At the DFT (r2SCAN) level, In₄P₃As (Cm) (biaxially strained by +1.5% in the (001) plane, cell otherwise fixed) shows a hole mass (harmonic mean over directions) of 0.136 m_e, an energy relative to the unstrained cell of 5.330 meV/atom and a mean in-plane stress, positive in tension of 2.114 GPa.
At the DFT (LDA) level, LaYSe3 (P3m1) shows a hole mass (harmonic mean over directions) of 0.295 m_e.
According to DFT-PBE, hcp Hf (P6₃/mmc) has a volume of 22.5 Å³ per atom. Measurements on Hf (P63/mmc) find a volume of 22.38 Å³/atom (diffraction).
At the DFT-PBEsol level, GaAlNP (P3m1) (P = 1.5 GPa) shows a change in volume of -1.321 %.
According to DFT-PBE, TiNiSi₄ (R3̄m) has a density of states within about 0.2 eV of the Fermi level of 0.355 states/eV per atom.
According to DFT-PBEsol, Ta₂NbN₃ (Cm) ((001) plane strained biaxially by +2%) has an energy relative to the unstrained cell of 18.62 meV/atom and a mean in-plane stress, positive in tension of 13.70 GPa.
According to DFT (LDA), Sn₂PtSe₆ (P3̄m1) (uniaxial strain ∥ [112̄0]: +1.2%) has a volume of 23.1 Å³ per atom.
At the DFT-PBE level, Rb₂WCl₆ (Fm3̄m) shows a bulk modulus of 11 GPa.
According to MACE-MPA-0 (machine-learned potential), Au2SrSnO4 (P-3m1) has a lowest optical phonon at the zone centre (negative if imaginary) of 33.75 cm⁻¹.
At the DFT-PBE level, InGaAl₂O₆ (Cm) ((100) plane strained biaxially by -3%) shows a computed smallest direct gap of 2.813 eV.
According to DFT (r2SCAN), WCu (P4/nmm) (at the lattice parameters of TiCu) has a density of states within about 0.2 eV of the Fermi level of 0.575 states/eV per atom and a mean Fermi velocity of 3.978 10⁵ m/s.
At the DFT-PBEsol level, TiCoCuAl (P4mm) (uniaxial strain ∥ [100]: +0.5%) shows a volume of 12.7 Å³ per atom.